DFT results

Formula, Symmetry, Case, Method, Remark, Result, lab value
CaTl2Br4 (calcium thallium bromide), C2/m, "(100) surface, 18.3 Å film", HISS, -, E_vac − E_CBM 2.53 eV, -
intermetallic Mn6Ga5Al, Cmmm, -, DFT-PBEsol, -, lowest optical phonon frequency at Γ (imaginary shown as negative) 116.3 cm^-1, -
intermetallic Hf2IrPd, -, "(001)-oriented film, about 9 Å thick (on the ordered crystal's own axes)", HISS, -, calculated VBM–CBM gap 0.00 eV, -
K2GeF6, P-3m1, -, WC, doubtful: it includes the strain energy of another functional's geometry, enthalpy of formation -2.74 eV/atom, "formation enthalpy = -2603 kJ/mol (at 298 K, by solution calorimetry)"